- Al6N5P (space group Cm), -3% biaxial strain in the (001) plane: HSE06@PBE theoretical band-gap energy 1.2 eV
- ZrPb2O (space group Cmmm): GGA-PBEsol density ρ 8.970 g/cm3, mean distance to the closest neighbouring atom 2.600 angstrom, length of lattice vector a 5.920 angstrom, cell parameter along the b axis 6.072 angstrom, cell parameter along the c axis 10.75 angstrom, Pb-site bond length averaged over the 7 nearest neighbours 3.064 angstrom
- Rb2Mg5Sn3 (space group I4/mmm): PET-OMAD-S (machine-learned potential) lowest Γ-point phonon frequency excluding acoustic modes (imaginary reported as negative) -30.13 1/cm
- ThNi2Si2 (space group I4/mmm): AM05 (remark: doubtful: it includes the strain energy of another functional's geometry) ΔEf -0.9 eV/atom
- Cs2Tl2MnO4 (space group P21/m): PBE+U ΔEf -1.4 eV/atom
- ordered Ge0.5Si2.5N4 (space group R-3m), at 6 GPa: GFN1-xTB (tight binding) cell volume per atom 9 Å^3/atom
- FeCo2Pt (space group Cm), +0.75% uniaxial strain along [001]: GGA-PBE cell volume per atom 13 Å^3/atom
- Nb5CN4 (space group R-3m), at 9 GPa: AM05 density of electronic states g(E) within roughly 0.2 eV on either side of the Fermi level 0.412 states/eV per atom
- MnFeNi2 (space group P4mm): GGA-PBE net magnetization 1.0 μ_B/atom
- TaMoS2Se2 (space group P-6m2), +1.5% uniaxial strain along [1-100]: PBE+D3(BJ) density of electronic states g(E) within roughly 0.2 eV on either side of the Fermi level 0.448 states/eV per atom, E_strain 2.326 meV atom⁻¹, uniaxial normal stress (compression negative) 2.595 GPa
- 1T-HfS2, -3.6% biaxial strain in the (0001) plane: PBE+D3(BJ) (remark: without LO-TO splitting) highest-frequency Γ mode without LO–TO splitting 352 1/cm [measured: unstrained HfS2 (1T, P-3m1): highest zone-centre phonon = 337.4 cm⁻¹ (single crystal, 300 K, Raman scattering)]
- ordered InP0.75As0.25 (space group R-3m): RPBE density of electronic states g(E) within roughly 0.2 eV on either side of the Fermi level 0.542 states/eV per atom
- cubic Cs2AgInCl6: r²SCAN theoretical band-gap energy 1.6 eV
- ordered Ge1.5Si1.5N4 (space group Pm), +0.8% biaxial strain in the (010) plane: r²SCAN conduction-band effective mass 0.36 m₀
- Na6O2BrI (space group P4/mmm): PBE+D3(BJ) orientationally averaged effective hole mass (harmonic average) 1.340 m₀
- CaCu5-type YCo5: GGA-PBEsol ΔEf -0.1 eV/atom
- SiC (space group P63/mmc): GFN1-xTB (tight binding) (remark: doubtful) orientationally averaged effective hole mass (harmonic average) 1.696 m₀ [measured: SiC (phase not stated): hole mass = 1 m_e (mean value)]
- Ge3Si5 (space group Pmm2): B3LYP theoretical band-gap energy 1.6 eV
- NbTiO4 (space group I-4m2): SevenNet-0 (machine-learned potential) cell volume per atom 13 Å^3/atom
- PtCuAl (space group P3m1): EAM (force field) (remark: doubtful: it relaxed to a cell whose proportions differ from the given one's by over 8%) lowest Γ-point phonon frequency excluding acoustic modes (imaginary reported as negative) 79.62 1/cm
- ZrNb5N6 (space group Cmmm), at 12 GPa: TPSS density of electronic states g(E) within roughly 0.4 eV on either side of the Fermi level 0.422 states/eV per atom
- Ga6AsN5 (space group P31m), +2.4% biaxial strain in the (0001) plane, other dimensions held: GGA-PBEsol E_strain 16.23 meV atom⁻¹, average in-plane stress (tensile positive) 8.096 GPa
- Lu2VCrO6 (space group P4/mmm), on the lattice of La2VCrO6: GGA-PBE net magnetization 0.5 μ_B/atom
- GeSc2SeTe3 (space group Imm2), +1.5% biaxial strain in the (100) plane: MACE-MPA-0 (machine-learned potential) cell volume per atom 29 Å^3/atom